buetschliite-type K2Mn(SeO3)2: calculated and measured properties

Volume
- calculated, PBE: 16.14 Å³/atom
- calculated, r²SCAN+U: 15.45 Å³/atom
- calculated, r²SCAN: 15.39 Å³/atom
- calculated, PBE+U: 16.31 Å³/atom
- lab: 15.45 Å³/atom (diffraction)

Lattice constant c
- calculated, PBE+U: 19.06 Å
- lab: 18.667 Å (diffraction)

Curie-Weiss temperature
- calculated, r²SCAN+U: -29 K
- lab: -29.1 K (in the basal plane, with the field along a, from the magnetic susceptibility, on a single crystal)
- lab: -25.7 K (along c, from the magnetic susceptibility, on a single crystal)

Lattice constant a
- calculated, PBE+U: 5.71 Å
- lab: 5.615 Å (diffraction)